{"formula": "Fe3PtNi2", "sg": "C2/m", "case": "(100) surface, 15.3 Å film", "xc": "PBEsol", "electron work function [eV]": 4.31}
{"formula": "Sb2Se3", "sg": "Pnma", "xc": "PET-MAD-S 1.6+D3(BJ) (machine-learned potential)", "volume [Å³/atom]": 27.9, "measured": "volume 26.92 Å³/atom (diffraction)"}
{"formula": "MgAlPO5", "sg": "#14", "xc": "r²SCAN", "formation energy from the elements [eV per atom]": -2.95, "measured": "MgAlPO5 (phase not stated): formation enthalpy -2394 kJ/mol"}
{"formula": "MgCd2Te3", "sg": "Imm2", "case": "(010) surface, 6.9 Å film", "xc": "PBE+D3", "E_vac − E_CBM [eV]": 3.67}
{"formula": "Ga2AlNAs2(1 0 0) surface", "sg": "#119", "case": "film thickness 7.6 Å", "xc": "r²SCAN", "VBM depth below vacuum [eV]": 4.90}
{"formula": "3R-indium monoselenide", "case": "2D form, 3-layer stack", "xc": "r²SCAN", "VBM depth below vacuum [eV]": 5.75}
{"formula": "tetragonal Pt3Al", "sg": "#127", "xc": "PW91", "DOS within ~0.4 eV of EF [states/eV per atom]": 0.540}
{"formula": "G-phase Ti6Ni16Ge7", "case": "substitutional Mo on the Ti site (Mo_Ti), 1 out of 6", "xc": "PBEsol", "DOS within ~0.4 eV of EF [states/eV per atom]": 0.743}
{"formula": "MnReS4", "sg": "#2", "case": "2D form, 2-layer stack", "xc": "LDA", "remark": "doubtful", "computed energy band gap [eV]": 0.82}
{"formula": "MgCdZn4O6", "sg": "#156", "case": "substitutional Mn on the Zn site (Mn_Zn) (site 2 of 4), 6.25% Mn doping", "xc": "PBEsol", "remark": "doubtful: the moment doesn't fit the electron count, so bands are partly filled on this k-mesh", "net μ_spin per cell [Bohr magnetons]": 4.874, "largest atomic spin magnetic moment [Bohr magnetons]": 4.217}
{"formula": "Bi2Sb2SeTe5", "sg": "Cm", "case": "neutral Bi vacancy (site 1 of 2), 30-atom cell, from the pure elements", "xc": "LDA", "remark": "doubtful: it includes the strain energy of another functional's geometry", "formation enthalpy [eV]": 2.62}
{"formula": "Sc2Pb(10-10) surface", "sg": "#194", "case": "film thickness 4.4 Å", "xc": "LDA", "electron work function [eV]": 3.98}
{"formula": "phosphorus", "case": "2D form", "xc": "PBEsol", "VBM depth below vacuum [eV]": 6.18}
{"formula": "lanthanum nickel borocarbide(1 0 0) surface", "sg": "#139", "case": "film thickness 3.8 Å", "xc": "PBE", "electron work function [eV]": 3.83}
{"formula": "TaW2", "sg": "Fmmm", "xc": "r²SCAN", "remark": "doubtful: it includes the strain energy of another functional's geometry", "formation energy from the elements [eV per atom]": -0.06}
{"formula": "sodium orthosilicate", "sg": "#2", "xc": "HSE06", "computed energy band gap [eV]": 4.96}
{"formula": "MgZnSe2(11-20) surface", "sg": "#156", "case": "film thickness 4.1 Å", "xc": "MACE-MPA-0+D3(BJ) (machine-learned potential)", "surface energy σ [J m-2]": 0.49}
{"formula": "rock-salt ScN", "sg": "Fm-3m", "case": "(001) surface, 11.3 Å film", "xc": "PBE", "remark": "doubtful: the gap is so narrow that the bands may be crossed or inverted", "computed energy band gap [eV]": 0.02, "measured": "bulk ScN (Fm-3m): band gap 0.9 eV"}
{"formula": "TiSiO4", "sg": "P-6m2", "case": "Al substituting for Si, 1 in 6", "xc": "LDA", "cell parameter a [angstrom]": 5.581, "unit-cell edge length c [angstrom]": 9.080, "⟨d⟩ from the doped site to its 4 NNs [angstrom]": 1.727, "relative change in volume per atom [%]": 1.776}
{"formula": "ZnSnBr6", "sg": "#146", "xc": "HSE06@PBE", "computed smallest valence-to-conduction band gap at the same k-point [eV]": 2.988}
{"formula": "PdNiSi2", "sg": "#4", "xc": "PBE", "DOS within ~0.2 eV of EF [states/eV per atom]": 0.320}
{"formula": "Y6I5Cl", "case": "sheet", "xc": "PBEsol", "DOS within ~0.4 eV of EF [states/eV per atom]": 1.082}
{"formula": "WRuO4(0 1 0) surface", "sg": "#65", "case": "film thickness 3.4 Å", "xc": "vdW-DF-C09", "electron work function [eV]": 5.86}
{"formula": "theta-alumina(1 0 0) surface", "case": "film thickness 17.2 Å", "xc": "PBEsol", "surface energy σ [J m-2]": 0.77, "measured": "Al2O3 (phase not stated): mean surface energy 0.905 J/m² (polycrystal)"}
{"formula": "B2AsSb", "sg": "P3m1", "case": "(11-20) surface, 3.6 Å film", "xc": "PBEsol+D3(BJ)", "remark": "doubtful: it includes the strain energy of another functional's geometry", "surface energy σ [J m-2]": 1.30}
{"formula": "GeSi4C", "sg": "P3m1", "xc": "r²SCAN", "DOS within ~0.2 eV of EF [states/eV per atom]": 0.123}
{"formula": "Be3CdS3Se(11-20) surface", "sg": "#160", "case": "film thickness 9.0 Å", "xc": "PBE", "E_vac − E_CBM [eV]": 3.61}
{"formula": "CrNb3S6", "sg": "#182", "case": "neutral Cr-on-Nb antisite defect (Cr_Nb) (site 2 of 2), 40-atom supercell, referenced to the pure elements", "xc": "r²SCAN", "remark": "doubtful: it includes the strain energy of another functional's geometry", "formation enthalpy [eV]": 2.15}
{"formula": "vanadium nitride", "sg": "#186", "xc": "PBEsol", "remark": "doubtful", "formation energy from the elements [eV per atom]": -0.97, "measured": "VN (Fm-3m): formation enthalpy -217.2 kJ/mol (298 K)"}
{"formula": "Li7Sn2", "sg": "#65", "xc": "PET-MAD-S 1.6 (machine-learned potential)", "volume [Å³/atom]": 17.7, "measured": "volume 17.84 Å³/atom (diffraction)"}
{"formula": "Ti3F6Br2Cl4", "sg": "C2/m", "xc": "r²SCAN+D3(BJ)-ATM", "remark": "doubtful: the cell and its end members may not have kept one structure", "ΔH_mix relative to TiF2Cl2 (Cmmm) and TiF2Br2 (Cmmm) [meV atom⁻¹]": -0.021}
{"formula": "Sr2ZrSnO6", "sg": "P4/mmm", "xc": "PBEsol", "formation energy from the elements [eV per atom]": -2.85}